DFT results

YErV2O8 in I-4 (+1.5% biaxial strain in the (001) plane) was studied in PBEsol, where its maximum local spin moment equals 2.865 Bohr magnetons, its strain energy per atom equals 4.025 meV atom⁻¹ and its average in-plane normal stress (+ tensile, − compressive) equals 3.909 GPa.
ω-Ta in P6/mmm was studied in PET-OMAD-S (machine-learned potential), where its total energy with respect to the body-centered cubic phase equals 232.7 meV atom⁻¹.
Within PET-OMat-S (machine-learned potential), NbTi2C2Si in P-6m2 is found to have an atomic volume of 12.5 Å3/atom.
B2NSb in P3m1 (under biaxial strain of -1% in the (0001) plane) was studied in PBE, where its lattice strain perpendicular to the (0001) planes equals 0.382 %.
zinc-blende AlAs in F-43m (-1.5% uniaxial strain along [111]) was studied in WC, where its harmonic mean of the directional hole effective masses equals 0.234 m_0.
PtCoGeSi in Pmc2_1 (uniaxial ε_[100] = -4.5%, ε⊥ = 0) was studied in SevenNet-l3i5 (machine-learned potential), where its strain energy per atom equals 15.34 meV atom⁻¹ and its uniaxial stress σ (positive in tension) equals -7.971 GPa.
Pb2TiSnO6 in P4/mmm (on the lattice of Ba2TiSnO6) was studied in LDA, where its theoretical lowest direct band-gap energy E_dir equals 2.219 eV.
Within PBE+D3(BJ), HfPtS4 in P2/m (-0.75% biaxial strain in the (100) plane) is found to have a harmonic mean of the directional hole effective masses of 0.569 m_0, a strain energy per atom of 1.106 meV atom⁻¹ and an average in-plane normal stress (+ tensile, − compressive) of -1.135 GPa.
Cd4SSe2Te in Pm was studied in PBEsol, where its atomic volume equals 28.7 Å3/atom.
Within r²SCAN+rVV10, α-GeTe is found to have a lowest zone-center optical phonon frequency (negative if imaginary) of 95.23 cm-1.
Cr2Ga2GeO8 in C2/m was studied in r2SCAN, where its maximum local spin moment equals 2.860 Bohr magnetons.
SiO2 in I-4 was studied in PET-OMAD-S (machine-learned potential), where its atomic volume equals 16.3 Å3/atom. Experiment gives SiO2 (P3221) a volume of 13.03 Å³/atom (diffraction).